r2SCAN meta-GGA gives NbW₄Mo (space group C2/m) (at 2 GPa) a volume of 16.0 Å³ per atom.
As measured, WMoSe4 (alloy, P63/mmc) has a smallest direct gap of 1.56 eV (optical absorption at room temperature). HSE06 hybrid DFT gives WMoSe4 (space group R3m) a computed smallest direct gap of 1.686 eV.
r2SCAN meta-GGA gives Ca2RhAl3 (space group R-3m) a resistivity at 300 K of 20.8 μΩ cm.
HSE12s predicts that InMnSn (space group P4/nmm) has a density of states within about 0.4 eV of the Fermi level of 0.294 states/eV per atom, a spin polarisation near the Fermi level of 3.65 % and a largest spin moment on one atom of 4.574 μB.